CuZr (Pm-3m) | DFT-PBE | volume: 17.5 Å³ per atom
ordered NbAs0.375P0.625 (Cm, #8) | DFT-PBEsol | volume: 16.1 Å³ per atom
Pb4S2SeTe (Cmmm, #65), under uniaxial strain of -1% in the [010] direction | PET-OMat-S (machine-learned potential) | volume: 29.8 Å³ per atom
PtZrS4 (P2/m, #10), (100) biaxial strain, ε = -3% | PBE+D3(BJ) | volume: 19.0 Å³ per atom
GaInAsSb (Pmm2, #25), (001) biaxial strain, ε = -1.5% | PET-MAD-S 1.6 (machine-learned potential) | volume: 28.2 Å³ per atom
Co3Fe5 (Im-3m, #229), (111) biaxial strain, ε = -1.5% | CHGNet 0.3.0 (machine-learned potential) | volume: 11.2 Å³ per atom
BiAuS2 (P3m1, #156) | PET-OMAD-S (machine-learned potential) | volume: 26.2 Å³ per atom
Hf3N2 (R3m, #160), (0001) biaxial strain, ε = +0.75% | MACE-MPA-0 (machine-learned potential) | volume: 14.0 Å³ per atom
lead zirconate (PbZrO3) (P4mm, #99), (001) biaxial strain, ε = -0.75% | MACE-MPA-0 (machine-learned potential) | volume: 15.1 Å³ per atom [lab value: unstrained PbZrO3 (Pbam): volume = 14.27 Å³/atom (100 K, diffraction)]
CuZnO2 (P4/mmm, #123) | DFT-PBE | volume: 10.4 Å³ per atom
sphalerite zinc telluride, (001) biaxial strain, ε = +1.5% | bond-order (force field) | volume: 27.7 Å³ per atom [lab value: unstrained ZnTe (F-43m): volume = 28.08 Å³/atom (diffraction)]
GdZrPt6 (P63/mmc) | PBE+U | volume: 17.2 Å³ per atom